First-principles data

According to HSE06, wolframite-type NiMoO4 (+1.2% uniaxial strain along [100]) (remark: not the ground state) has a max. atomic spin moment ms of 1.749 μ_B, an E_strained − E_unstrained of 0.792 meV atom⁻¹ and a uniaxial tensile stress (negative in compression) of 2.013 GPa. As measured, unstrained NiMoO4 (C2/m) has an ordered moment of 1.45 μB (for Ni, 1.5 K, neutron powder diffraction).
At the PBEsol+D3(BJ) level, ordered Mg0.75Hg0.25Se (space group P-43m, no. 215) shows a bulk modulus B of 51 GPa.